Compound, Symmetry, Method, Result, observed
α-SnS, Pnma, r²SCAN+rVV10, calculated least direct gap 1.26 eV, "smallest direct gap 1.28 eV (orthorhombic puckered-layer (Pmcn), 300 K, polarized reflection/transmission)"
CaThF6, No. 187, r2SCAN, calculated least direct gap 5.74 eV, -
GeSe, No. 164, HSE06, calculated least direct gap 2.04 eV, "GeSe (Pnma): smallest direct gap 1.15 eV (single crystal, room-temperature absorption)"
NaGe2N3, Cmc21, HSE06, calculated least direct gap 4.13 eV, -
Rb5TeCl3, No. 63, HSE06, calculated least direct gap 2.44 eV, -
Zn2P2Se3S3, R-3, r²SCAN+rVV10, calculated least direct gap 2.09 eV, -
ferroelectric LiTaO3, No. 161, HSE06, calculated least direct gap 5.49 eV, smallest direct gap 4.9 eV (298 K)
LuSnSbO6, No. 14, HSE06, calculated least direct gap 3.17 eV, -
BaSnN2, No. 122, HSE06, calculated least direct gap 2.51 eV, -
HfBrCl, P-3m1, HSE06+D3, calculated least direct gap 2.14 eV; density 7.59 g/cm³; energy above competing phases 23 meV/atom, -
Ta2NbCl7, No. 87, HSE06, calculated least direct gap 1.37 eV, -
PbAlF5, No. 13, HSE06, calculated least direct gap 7.03 eV, -
Sr2SbI, No. 166, HSE06, calculated least direct gap 2.02 eV, -
KNaZnO2, No. 15, HSE06, calculated least direct gap 3.45 eV, -
RbLiS, No. 129, HSE06, calculated least direct gap 4.03 eV, -
K2BaO2, No. 115, HSE06, calculated least direct gap 3.45 eV, -